Relaxed structures from a DFT study of Mg on Bi's site in SrBi2Ta2O9 (Cmc21)

They can include metastable forms and reference structures, such as a clean host or a free molecule. Learned potentials proposed many of the starting structures, and made any amorphous part.

A periodic cell (Bi15MgO72Sr8Ta16, charge +1), relaxed in HSE06 with forces of up to 0.11 eV/Å left:
112
Lattice="0 0 -11.1166 0 11.1055 -5.5583 12.5713 -2.7764 0" pbc="T T T"
O 10.485 8.39 -15.554
O 1.657 8.336 -15.436
O 6.311 8.516 -15.108
O 8.654 4.519 -14.068
O 0.014 6.681 -14.055
O 3.916 7.344 -14.142
Ta 10.498 4.182 -13.99
Ta 2.074 6.935 -14.012
Sr 0.019 9.744 -14.006
Bi 5 3.977 -13.37
Bi 7.537 6.746 -13.396
Bi 4.953 9.521 -13.358
O 10.492 2.691 -12.757
O 10.42 8.239 -12.769
O 1.664 2.727 -12.65
O 2.166 5.467 -12.72
O 1.695 8.275 -12.654
O 10.895 5.509 -12.635
O 6.271 5.456 -12.25
O 6.218 8.17 -12.32
O 6.233 2.685 -12.22
O 8.67 0.998 -11.394
O 3.924 9.326 -11.388
O 0.028 9.987 -11.353
O 3.904 3.605 -11.278
O 0.018 4.415 -11.315
O 8.649 6.587 -11.3
Sr 12.56 -1.42 -11.214
Ta 10.5 1.37 -11.235
Ta 2.085 4.122 -11.229
Sr 0.011 6.926 -11.232
Ta 10.48 6.937 -11.236
Ta 2.06 9.719 -11.248
O 6.072 0.128 -10.858
Bi 7.696 -1.399 -10.69
Bi 5.059 7.064 -10.719
Mg 5.115 2.022 -10.578
Bi 7.574 4.309 -10.595
O 1.97 0.006 -9.954
O 10.456 2.846 -9.98
O 10.516 8.398 -9.978
O 10.89 0.044 -9.875
O 1.634 2.787 -9.869
O 2.145 5.578 -9.938
O 10.92 5.597 -9.878
O 1.701 8.358 -9.884
O 6.242 8.427 -9.557
O 6.283 5.662 -9.501
O 6.399 2.962 -9.385
O 3.968 1.644 -8.87
O 8.616 -1.036 -8.741
O 8.681 4.593 -8.564
O 0.01 6.66 -8.564
O 12.514 -1.616 -8.486
Ta 10.504 -1.388 -8.461
Ta 2.186 1.39 -8.523
Ta 10.51 4.173 -8.468
Ta 2.057 6.933 -8.454
Sr 12.567 6.954 -8.459
O 3.906 7.367 -8.493
Sr 0.011 4.128 -8.433
Bi 5.167 4.032 -7.931
Bi 7.576 6.778 -7.89
Bi 4.882 9.369 -7.912
Bi 7.608 1.318 -7.677
O 2.154 -0.064 -7.207
O 10.463 2.702 -7.207
O 2.093 5.489 -7.157
O 10.483 8.241 -7.207
O 10.765 -0.059 -7.086
O 1.81 2.72 -7.119
O 10.897 5.482 -7.085
O 1.626 8.27 -7.108
O 6.284 -0.105 -6.858
O 6.349 5.436 -6.769
O 6.263 8.214 -6.779
O 6.33 2.706 -6.653
O 8.621 1.127 -5.783
O 12.535 1.577 -5.811
O 8.646 6.605 -5.798
O 12.551 7.16 -5.794
O 3.858 9.228 -5.837
Sr 0.013 1.401 -5.706
Ta 10.532 1.397 -5.663
Ta 2.147 4.125 -5.677
Sr 0.007 6.9 -5.655
Ta 10.505 6.91 -5.684
Ta 2.041 9.677 -5.686
O 3.959 3.804 -5.648
Bi 7.533 4.369 -5.058
Bi 5.039 7.149 -5.075
Bi 7.51 -1.191 -4.976
Bi 5.006 1.615 -5.001
O 2.122 0.051 -4.402
O 10.514 2.851 -4.404
O 2.047 5.584 -4.387
O 10.846 0.044 -4.311
O 1.656 2.798 -4.333
O 10.881 5.586 -4.302
O 6.286 0.149 -3.892
O 6.276 2.93 -3.887
O 6.311 5.71 -3.944
O 8.641 -1.078 -3.011
O 0.008 1.139 -2.997
O 3.895 1.817 -3.02
Ta 10.492 -1.385 -2.894
Ta 2.056 1.393 -2.894
Sr 0.007 4.165 -2.882
Bi 7.51 1.37 -2.235
O 2.093 -0.077 -1.628
O 10.901 -0.065 -1.532
O 6.156 -0.026 -1.176

A periodic cell (Bi15MgO72Sr8Ta16, net moment 1 μB), relaxed in HSE06 with forces of up to 0.10 eV/Å left:
112
Lattice="0 0 -11.1166 0 11.1055 -5.5583 12.5713 -2.7764 0" pbc="T T T"
O 10.544 8.343 -15.532
O 1.661 8.323 -15.444
O 6.245 8.57 -15.161
O 3.915 7.312 -14.167
O 8.662 4.539 -14.14
Ta 10.501 4.158 -14.015
O 0 6.662 -14.031
Ta 2.096 6.923 -14.018
Sr 0.018 9.72 -14.024
Bi 7.529 6.741 -13.434
Bi 5.001 9.601 -13.425
Bi 4.995 3.885 -13.326
O 10.409 8.244 -12.763
O 1.667 2.727 -12.658
O 10.408 2.681 -12.742
O 2.165 5.457 -12.719
O 10.884 5.494 -12.652
O 1.706 8.271 -12.662
O 6.238 8.195 -12.375
O 6.309 5.395 -12.306
O 6.165 2.523 -12.212
O 3.928 9.346 -11.363
O 0.016 9.973 -11.377
Sr 12.565 -1.447 -11.252
O 8.659 0.884 -11.304
O 12.551 1.639 -11.344
O 8.658 6.557 -11.317
Ta 2.079 9.712 -11.264
Ta 10.526 1.355 -11.244
O 3.902 3.604 -11.235
Ta 2.091 4.108 -11.232
Sr 0.02 6.918 -11.246
Ta 10.496 6.922 -11.25
Bi 5.05 7.158 -10.708
Bi 7.416 -0.981 -10.605
Bi 7.596 4.393 -10.607
Mg 5.184 1.941 -10.443
O 1.991 0.005 -9.952
O 10.443 2.808 -9.967
O 2.105 5.562 -9.952
O 10.516 8.369 -9.972
O 10.926 0.016 -9.887
O 1.586 2.782 -9.885
O 10.926 5.575 -9.897
O 1.691 8.349 -9.897
O 6.211 0.334 -9.575
O 6.252 8.51 -9.58
O 6.327 5.752 -9.545
O 6.401 3.066 -9.347
O 8.641 -1.047 -8.773
O 3.913 1.766 -8.81
O 8.704 4.619 -8.584
O 0.004 6.657 -8.57
O 3.92 7.314 -8.574
O 12.526 -1.638 -8.476
Ta 10.523 -1.409 -8.487
Ta 2.143 1.398 -8.518
Ta 10.525 4.161 -8.468
Ta 2.085 6.935 -8.475
Sr 0.008 9.719 -8.466
Sr 0 4.144 -8.428
Bi 7.425 1.347 -7.946
Bi 5.08 4.094 -7.916
Bi 7.588 6.803 -7.893
Bi 5.019 9.493 -7.925
O 2.162 -0.064 -7.205
O 10.463 2.703 -7.186
O 2.096 5.488 -7.173
O 10.46 8.239 -7.199
O 10.772 -0.067 -7.105
O 1.759 2.713 -7.118
O 10.925 5.478 -7.101
O 1.672 8.261 -7.113
O 6.277 -0.094 -6.794
O 6.349 5.436 -6.796
O 6.255 8.17 -6.803
O 6.204 2.67 -6.731
O 12.562 1.566 -5.813
O 8.678 6.51 -5.806
O 12.568 7.145 -5.812
O 3.895 9.296 -5.804
O 8.624 1.047 -5.698
Sr 0.003 1.39 -5.703
Ta 10.458 1.366 -5.681
O 3.928 3.813 -5.71
Ta 2.095 4.131 -5.688
Sr 0.01 6.878 -5.671
Ta 10.516 6.898 -5.696
Ta 2.068 9.672 -5.691
Bi 7.546 -1.105 -5.107
Bi 4.993 1.64 -5.076
Bi 7.546 4.382 -5.075
Bi 5.032 7.158 -5.136
O 2.089 0.037 -4.4
O 10.524 2.819 -4.397
O 2.031 5.575 -4.386
O 10.894 0.015 -4.33
O 1.675 2.782 -4.331
O 10.911 5.557 -4.321
O 6.294 0.185 -3.962
O 6.334 5.759 -4.009
O 6.257 2.929 -3.912
O 8.662 -1.026 -3.061
O 0.003 1.126 -2.974
O 3.897 1.774 -3
Ta 10.486 -1.39 -2.914
Ta 2.06 1.378 -2.901
Sr 0 4.154 -2.913
Bi 7.48 1.264 -2.302
O 2.09 -0.08 -1.623
O 10.894 -0.064 -1.546
O 6.354 -0.231 -1.248

A periodic cell (Bi15MgO72Sr8Ta16, charge -1), relaxed in HSE06 with forces of up to 0.12 eV/Å left:
112
Lattice="0 0 -11.1166 0 11.1055 -5.5583 12.5713 -2.7764 0" pbc="T T T"
O 10.505 8.372 -15.524
O 1.656 8.335 -15.441
O 6.22 8.512 -15.118
O 3.905 7.322 -14.162
O 8.659 4.53 -14.14
O 0.008 6.67 -14.057
Ta 10.497 4.169 -14.021
Ta 2.08 6.931 -14.014
Sr 0.014 9.744 -14.013
Bi 7.499 6.75 -13.451
Bi 5.024 9.58 -13.497
Bi 4.978 3.884 -13.329
O 10.461 2.697 -12.753
O 10.458 8.246 -12.755
O 1.661 2.725 -12.653
O 2.152 5.461 -12.728
O 1.692 8.274 -12.653
O 10.89 5.497 -12.65
O 6.235 8.2 -12.367
O 6.296 5.402 -12.314
O 6.18 2.562 -12.21
O 0.019 9.974 -11.359
O 8.647 1.014 -11.344
O 12.562 1.636 -11.338
O 3.896 3.621 -11.261
O 8.661 6.575 -11.328
O 3.922 9.322 -11.338
Ta 2.089 9.71 -11.257
Sr 12.552 -1.422 -11.226
Ta 10.493 1.373 -11.244
Ta 2.085 4.115 -11.23
Sr 0.009 6.919 -11.236
Ta 10.496 6.929 -11.249
Bi 7.485 -1.113 -10.673
Bi 5.03 7.176 -10.7
Bi 7.574 4.375 -10.628
Mg 5.242 1.84 -10.44
O 1.995 0.008 -9.957
O 10.464 2.831 -9.968
O 2.104 5.578 -9.957
O 10.512 8.379 -9.968
O 10.89 0.032 -9.877
O 1.602 2.797 -9.876
O 10.927 5.587 -9.885
O 1.681 8.354 -9.885
O 6.264 0.231 -9.58
O 6.255 8.502 -9.571
O 6.316 5.738 -9.546
O 6.405 3.032 -9.378
O 3.921 1.729 -8.835
O 8.653 -1.014 -8.583
O 8.696 4.616 -8.582
O 0.002 6.662 -8.562
O 3.912 7.302 -8.583
O 12.566 -1.628 -8.494
Ta 10.482 -1.385 -8.465
Ta 2.136 1.395 -8.513
Ta 10.515 4.172 -8.463
Ta 2.084 6.939 -8.472
Sr 0.004 9.727 -8.462
Sr 0.003 4.143 -8.429
Bi 7.466 1.255 -7.977
Bi 5.094 4.042 -7.942
Bi 7.552 6.798 -7.903
Bi 5.026 9.547 -7.907
O 2.168 -0.069 -7.2
O 10.468 2.705 -7.19
O 2.095 5.487 -7.176
O 10.462 8.246 -7.196
O 10.856 -0.055 -7.085
O 1.781 2.716 -7.111
O 10.918 5.487 -7.09
O 1.666 8.266 -7.103
O 6.282 -0.117 -6.811
O 6.217 2.635 -6.755
O 6.344 5.41 -6.807
O 6.234 8.176 -6.794
O 0.005 4.365 -5.795
O 8.668 6.525 -5.802
O 12.559 7.167 -5.804
O 3.896 9.304 -5.791
O 8.645 1.019 -5.738
Sr 0.014 1.388 -5.703
Ta 10.471 1.366 -5.687
O 3.936 3.815 -5.715
Ta 2.105 4.14 -5.684
Sr 0.006 6.889 -5.67
Ta 10.501 6.916 -5.689
Ta 2.063 9.68 -5.689
Bi 7.531 -1.13 -5.131
Bi 5.006 1.622 -5.108
Bi 7.523 4.358 -5.093
Bi 5.014 7.149 -5.121
O 2.09 0.047 -4.4
O 10.518 2.833 -4.407
O 2.06 5.592 -4.391
O 10.898 0.028 -4.315
O 1.677 2.794 -4.322
O 10.911 5.579 -4.313
O 6.281 0.165 -4.005
O 6.323 5.734 -4.015
O 6.242 2.923 -3.938
O 8.654 -1.033 -3.049
O 0.003 1.13 -2.972
O 3.902 1.769 -2.997
Ta 10.479 -1.381 -2.911
Ta 2.063 1.384 -2.899
Sr 12.567 1.384 -2.9
Bi 7.457 1.248 -2.283
O 2.098 -0.083 -1.627
O 10.88 -0.06 -1.533
O 6.289 -0.176 -1.25

A periodic cell (Bi15MgO72Sr8Ta16, net moment 1 μB), relaxed in HSE06 with forces of up to 0.12 eV/Å left:
112
Lattice="0 0 -11.1166 0 11.1055 -5.5583 12.5713 -2.7764 0" pbc="T T T"
O 10.423 8.4 -15.523
O 1.664 8.339 -15.445
O 6.233 8.503 -15.109
O 12.568 3.888 -14.085
O 8.649 4.537 -14.129
O 3.906 7.326 -14.139
Ta 10.493 4.173 -14.022
Ta 2.074 6.927 -14.021
Sr 0.016 9.742 -14.023
Bi 4.962 9.49 -13.469
Bi 7.505 6.732 -13.445
Bi 4.992 3.883 -13.312
O 10.46 2.702 -12.762
O 10.408 8.27 -12.76
O 1.674 2.737 -12.663
O 2.146 5.472 -12.724
O 10.884 5.508 -12.662
O 1.675 8.279 -12.669
O 6.306 5.385 -12.307
O 6.22 8.162 -12.343
O 6.176 2.542 -12.193
O 3.904 9.298 -11.36
O 0.008 9.989 -11.379
O 8.653 0.999 -11.344
O 12.564 1.639 -11.343
O 8.658 6.554 -11.309
Ta 10.494 6.942 -11.257
Ta 2.076 9.714 -11.264
Sr 12.554 -1.409 -11.24
Ta 10.501 1.383 -11.244
O 3.907 3.643 -11.245
Ta 2.091 4.124 -11.231
Sr 0.009 6.924 -11.246
Bi 7.512 -1.136 -10.67
Bi 5.022 7.11 -10.683
Bi 7.623 4.37 -10.614
Mg 5.268 1.857 -10.436
O 2.002 0.018 -9.953
O 10.459 2.848 -9.98
O 2.106 5.579 -9.95
O 10.505 8.386 -9.972
O 10.906 0.041 -9.891
O 1.605 2.795 -9.883
O 10.939 5.602 -9.899
O 1.679 8.363 -9.892
O 6.296 0.244 -9.569
O 6.241 8.469 -9.569
O 6.315 5.695 -9.544
O 6.493 2.978 -9.335
O 3.936 1.734 -8.829
O 8.71 4.646 -8.586
O 0.01 6.687 -8.583
O 3.915 7.307 -8.571
O 12.531 -1.636 -8.509
Ta 10.513 -1.363 -8.464
O 8.659 -0.819 -8.54
Ta 2.154 1.405 -8.521
Sr 0.02 4.17 -8.451
Ta 10.535 4.198 -8.474
Ta 2.08 6.954 -8.474
Sr 0.003 9.748 -8.466
Bi 7.412 1.123 -7.898
Bi 5.143 4.009 -7.941
Bi 7.574 6.765 -7.879
Bi 5.018 9.525 -7.865
O 2.159 -0.052 -7.203
O 10.521 2.733 -7.211
O 2.07 5.502 -7.171
O 10.473 8.258 -7.195
O 10.906 -0.039 -7.095
O 1.758 2.731 -7.124
O 10.925 5.512 -7.098
O 1.658 8.286 -7.107
O 6.231 -0.184 -6.772
O 6.351 5.385 -6.794
O 6.248 8.164 -6.77
O 6.251 2.576 -6.746
O 8.632 1.073 -5.988
O 12.55 1.604 -5.769
O 3.949 3.823 -5.75
O 8.665 6.519 -5.818
O 12.543 7.183 -5.764
O 3.893 9.319 -5.791
Sr 0.019 1.394 -5.699
Ta 10.512 1.392 -5.719
Ta 2.129 4.144 -5.697
Sr 0.005 6.908 -5.675
Ta 10.497 6.93 -5.681
Ta 2.061 9.689 -5.687
Bi 7.494 -1.227 -5.089
Bi 5.01 1.576 -5.052
Bi 7.541 4.333 -5.068
Bi 5.04 7.125 -5.119
O 2.087 0.045 -4.402
O 10.458 2.84 -4.427
O 2.075 5.591 -4.395
O 10.807 0.048 -4.339
O 1.692 2.802 -4.338
O 10.895 5.588 -4.315
O 6.296 0.143 -3.99
O 6.334 5.724 -4.007
O 6.249 2.909 -3.927
O 12.565 -1.609 -3.006
O 8.626 -1.074 -3.028
O 3.905 1.743 -2.998
Ta 10.462 -1.379 -2.911
Ta 2.057 1.39 -2.904
Sr 12.562 1.377 -2.909
Bi 7.467 1.233 -2.237
O 2.06 -0.069 -1.625
O 10.873 -0.049 -1.55
O 6.304 -0.202 -1.202

A periodic cell (Bi15MgO72Sr8Ta16, charge +3), relaxed in DD-RSH-CAM with forces of up to 0.25 eV/Å left:
112
Lattice="0 0 -11.1166 0 11.1055 -5.5583 12.5713 -2.7764 0" pbc="T T T"
O 10.503 8.329 -15.497
O 1.699 8.309 -15.447
O 6.254 8.556 -15.09
O 0 6.695 -14.068
O 3.924 7.364 -14.115
O 8.618 4.19 -13.961
Ta 10.572 4.163 -14.007
Ta 2.103 6.946 -14.005
Sr 0.026 9.734 -14.023
Bi 7.506 6.702 -13.397
Bi 4.944 9.581 -13.437
Bi 4.892 3.918 -13.207
O 10.569 2.684 -12.729
O 2.154 5.487 -12.695
O 10.849 5.508 -12.66
O 1.663 8.278 -12.673
O 10.463 8.276 -12.712
O 6.25 8.196 -12.374
O 6.209 2.557 -12.267
O 6.242 5.446 -12.275
O 3.879 9.299 -11.44
O 8.652 1.222 -11.343
O 3.9 3.583 -11.298
O 0.05 4.37 -11.317
O 8.657 6.615 -11.291
Ta 2.052 9.709 -11.254
O 0.003 9.949 -11.346
Sr 0.006 1.345 -11.201
Ta 10.473 1.382 -11.211
Ta 2.037 4.123 -11.218
Sr 0.011 6.913 -11.242
Ta 10.506 6.925 -11.227
Bi 5.013 7.112 -10.775
Bi 7.534 -1.048 -10.455
Bi 7.603 4.454 -10.517
Mg 5.213 1.948 -10.393
O 2.007 -0.013 -9.922
O 10.862 0.006 -9.899
O 1.63 2.773 -9.876
O 10.579 2.812 -9.918
O 2.16 5.547 -9.906
O 10.928 5.558 -9.886
O 1.701 8.332 -9.901
O 10.507 8.343 -9.923
O 6.142 8.584 -9.752
O 6.25 0.327 -9.619
O 6.305 5.803 -9.518
O 6.359 3.135 -9.356
O 3.932 1.757 -8.783
O 8.636 -1.054 -8.657
O 8.717 4.575 -8.564
O 3.914 7.459 -8.557
O 12.52 -1.618 -8.516
Ta 10.542 -1.406 -8.456
Ta 2.165 1.408 -8.508
Ta 10.54 4.179 -8.452
O 0.071 6.681 -8.541
Ta 2.026 6.929 -8.452
Sr 0.034 9.703 -8.463
Sr 12.56 1.352 -8.443
Bi 5.093 4.128 -7.963
Bi 4.873 9.262 -7.994
Bi 7.419 1.326 -7.88
Bi 7.618 6.848 -7.853
O 2.103 -0.034 -7.169
O 10.579 2.73 -7.156
O 10.541 8.24 -7.161
O 10.84 -0.052 -7.098
O 1.765 2.732 -7.122
O 2.14 5.507 -7.122
O 10.944 5.487 -7.097
O 1.668 8.28 -7.109
O 6.203 8.152 -6.853
O 6.152 2.683 -6.753
O 6.402 5.4 -6.813
O 6.321 -0.179 -6.73
O 8.639 1.11 -5.861
O 8.677 6.533 -5.864
O 3.884 9.293 -5.871
O 0.04 4.311 -5.753
Sr 0.028 1.377 -5.739
Ta 10.444 1.368 -5.697
Ta 2.031 4.133 -5.663
Sr 0.003 6.893 -5.657
Ta 10.536 6.928 -5.689
O 12.551 7.101 -5.712
Ta 2.064 9.682 -5.678
O 3.904 3.66 -5.601
Bi 7.544 -1.391 -5.399
Bi 7.573 4.474 -5.189
Bi 4.929 1.869 -5.105
Bi 5.054 7.192 -5.049
O 2.059 0.011 -4.354
O 10.548 2.767 -4.369
O 10.772 -0.014 -4.311
O 1.65 2.742 -4.312
O 10.783 5.524 -4.308
O 2.054 5.553 -4.345
O 6.42 5.779 -4.039
O 6.334 2.924 -3.944
O 7.039 0.046 -3.68
O 12.52 -1.623 -2.965
O 8.522 -1.497 -3.036
O 3.899 1.803 -2.976
Ta 10.64 -1.403 -2.901
Ta 2.104 1.398 -2.89
Sr 12.564 1.398 -2.895
O 7.54 -0.659 -2.569
Bi 7.816 2.081 -2.421
O 2.004 -0.061 -1.598
O 1.658 2.723 -1.55
O 10.784 -0.068 -1.545

A periodic cell (Bi15MgO72Sr8Ta16, charge +1), relaxed in DD-RSH-CAM with forces of up to 0.13 eV/Å left:
112
Lattice="0 0 -11.1166 0 11.1055 -5.5583 12.5713 -2.7764 0" pbc="T T T"
O 1.65 8.326 -15.454
O 10.524 8.363 -15.538
O 6.286 8.534 -15.111
O 3.894 7.325 -14.164
O 8.678 4.507 -14.098
O 0.013 6.695 -14.067
Ta 10.518 4.179 -14
Ta 2.058 6.933 -14.022
Sr 0.019 9.748 -14.018
Bi 4.989 3.975 -13.317
Bi 7.534 6.735 -13.347
Bi 4.959 9.52 -13.32
O 10.465 8.268 -12.752
O 10.525 2.717 -12.742
O 2.131 5.485 -12.713
O 10.897 5.521 -12.662
O 1.695 8.286 -12.677
O 6.297 5.417 -12.259
O 6.182 8.129 -12.32
O 6.176 2.646 -12.209
O 8.693 1.021 -11.401
O 3.902 9.331 -11.398
O 0.026 9.97 -11.367
O 3.882 3.618 -11.29
O 0.019 4.404 -11.327
O 8.676 6.597 -11.326
Sr 0.013 6.923 -11.25
Ta 2.046 9.719 -11.257
Sr 12.559 -1.426 -11.232
Ta 10.522 1.373 -11.241
Ta 2.065 4.125 -11.235
Ta 10.502 6.938 -11.243
O 6.109 0.147 -10.833
Bi 7.687 -1.407 -10.651
Bi 5.062 7.073 -10.67
Mg 5.103 2.042 -10.552
Bi 7.576 4.325 -10.536
O 10.501 2.823 -9.964
O 10.546 8.371 -9.961
O 1.946 -0.01 -9.948
O 10.896 0.029 -9.901
O 1.624 2.782 -9.892
O 2.116 5.564 -9.93
O 10.928 5.585 -9.902
O 1.691 8.349 -9.907
O 6.209 8.465 -9.56
O 6.324 5.711 -9.507
O 6.364 3.012 -9.383
O 3.935 1.648 -8.892
O 8.644 -1.062 -8.755
O 8.706 4.58 -8.585
O 0.015 6.682 -8.574
O 12.524 -1.603 -8.503
Ta 10.529 -1.39 -8.469
Ta 2.166 1.391 -8.533
Ta 10.532 4.173 -8.474
Ta 2.038 6.937 -8.463
Sr 12.567 6.962 -8.474
O 3.887 7.388 -8.509
Sr 0.012 4.136 -8.449
Bi 5.169 4.018 -7.879
Bi 4.858 9.34 -7.869
Bi 7.577 6.77 -7.838
Bi 7.582 1.297 -7.649
O 2.125 -0.043 -7.198
O 10.51 2.732 -7.191
O 2.066 5.511 -7.153
O 10.522 8.269 -7.189
O 10.78 -0.041 -7.116
O 1.799 2.733 -7.141
O 10.902 5.501 -7.112
O 1.623 8.281 -7.129
O 6.302 -0.143 -6.846
O 6.387 5.397 -6.776
O 6.232 8.177 -6.785
O 6.302 2.669 -6.657
O 3.831 9.227 -5.853
O 8.646 1.145 -5.823
O 12.539 1.56 -5.823
O 8.672 6.615 -5.812
O 12.554 7.143 -5.806
Sr 0.013 1.393 -5.722
Ta 10.551 1.395 -5.675
O 3.933 3.807 -5.67
Ta 2.129 4.124 -5.687
Sr 0.006 6.894 -5.672
Ta 10.523 6.908 -5.689
Ta 2.02 9.677 -5.69
Bi 7.53 4.364 -5.002
Bi 5.036 7.146 -5.024
Bi 7.509 -1.185 -4.921
Bi 5.008 1.622 -4.949
O 2.084 0.032 -4.393
O 1.655 2.786 -4.354
O 10.549 2.822 -4.392
O 2.014 5.566 -4.382
O 10.844 0.028 -4.338
O 10.89 5.57 -4.327
O 6.342 5.741 -3.95
O 6.322 0.187 -3.881
O 6.242 2.966 -3.881
O 8.662 -1.095 -3.015
O 0.006 1.158 -3.006
O 3.872 1.806 -3.031
Ta 10.511 -1.386 -2.9
Ta 2.038 1.393 -2.899
Sr 0.008 4.169 -2.901
Bi 7.493 1.371 -2.167
O 2.059 -0.058 -1.619
O 10.905 -0.047 -1.557
O 1.66 2.739 -1.553
O 6.193 -0.048 -1.131

A periodic cell (Bi15MgO72Sr8Ta16, net moment 1 μB), relaxed in DD-RSH-CAM:
112
Lattice="0 0 -11.1166 0 11.1055 -5.5583 12.5713 -2.7764 0" pbc="T T T"
O 10.571 8.323 -15.519
O 6.207 8.619 -15.178
O 8.688 4.527 -14.161
O 3.888 7.3 -14.179
Ta 10.522 4.157 -14.02
O 0 6.678 -14.043
Ta 2.077 6.922 -14.022
Sr 0.018 9.718 -14.035
Bi 7.525 6.723 -13.381
Bi 4.998 9.59 -13.374
Bi 4.983 3.871 -13.267
O 10.453 2.704 -12.729
O 2.124 5.474 -12.709
O 10.888 5.508 -12.675
O 1.696 8.281 -12.681
O 10.448 8.27 -12.749
O 6.201 8.151 -12.383
O 6.34 5.343 -12.315
O 6.092 2.448 -12.203
O 12.553 1.624 -11.351
O 3.899 9.351 -11.383
O 0.014 9.96 -11.389
Sr 12.564 -1.451 -11.27
O 8.676 0.907 -11.321
O 8.684 6.562 -11.334
Sr 0.018 6.916 -11.263
Ta 10.513 6.92 -11.254
Ta 2.057 9.711 -11.271
Ta 10.535 1.356 -11.249
O 3.877 3.628 -11.241
Ta 2.068 4.11 -11.236
Bi 5.054 7.169 -10.662
Bi 7.429 -0.96 -10.553
Bi 7.605 4.403 -10.542
Mg 5.188 1.96 -10.401
O 10.487 2.787 -9.952
O 10.552 8.346 -9.956
O 1.96 -0.014 -9.946
O 10.927 0.003 -9.911
O 1.577 2.772 -9.904
O 2.065 5.549 -9.94
O 10.934 5.564 -9.917
O 1.679 8.342 -9.917
O 6.255 0.381 -9.576
O 6.372 5.804 -9.552
O 6.21 8.565 -9.594
O 6.377 3.109 -9.336
O 8.662 -1.05 -8.776
O 3.891 1.743 -8.84
O 8.729 4.608 -8.601
O 0.006 6.676 -8.579
O 3.891 7.337 -8.597
O 12.528 -1.627 -8.493
Ta 10.554 -1.41 -8.491
Ta 2.132 1.398 -8.53
Ta 10.546 4.162 -8.473
Ta 2.063 6.938 -8.481
Sr 0.006 9.726 -8.48
Sr 0.003 4.149 -8.441
Bi 7.411 1.349 -7.897
Bi 5.083 4.083 -7.867
Bi 5.003 9.456 -7.888
Bi 7.588 6.788 -7.84
O 2.123 -0.043 -7.197
O 10.506 2.728 -7.174
O 2.07 5.511 -7.164
O 10.495 8.265 -7.184
O 10.791 -0.054 -7.13
O 1.756 2.726 -7.143
O 10.93 5.493 -7.123
O 1.66 8.273 -7.134
O 6.303 -0.128 -6.805
O 6.39 5.386 -6.804
O 6.195 8.1 -6.829
O 6.162 2.636 -6.731
O 12.565 1.553 -5.825
O 8.701 6.522 -5.822
O 12.567 7.13 -5.822
O 3.865 9.292 -5.83
O 8.654 1.053 -5.726
Sr 0.009 1.386 -5.718
Ta 10.48 1.363 -5.689
O 3.902 3.815 -5.725
Ta 2.075 4.129 -5.694
Sr 0.009 6.873 -5.683
Ta 10.532 6.896 -5.7
Ta 2.045 9.671 -5.696
Bi 7.551 -1.084 -5.062
Bi 5.034 7.169 -5.082
Bi 4.997 1.655 -5.021
Bi 7.545 4.381 -5.022
O 2.055 0.018 -4.391
O 10.904 0.003 -4.353
O 1.668 2.771 -4.352
O 10.559 2.796 -4.385
O 2 5.559 -4.378
O 10.917 5.545 -4.342
O 1.656 8.313 -4.346
O 6.337 0.232 -3.96
O 6.376 5.801 -4.015
O 6.22 2.977 -3.908
O 8.691 -1.028 -3.08
O 0.004 1.145 -2.982
O 3.873 1.766 -3.02
Ta 10.508 -1.389 -2.921
Ta 2.044 1.379 -2.907
Sr 0.002 4.159 -2.928
Bi 7.476 1.252 -2.235
O 2.054 -0.061 -1.614
O 10.898 -0.049 -1.566
O 1.666 2.737 -1.558
O 6.42 -0.311 -1.253
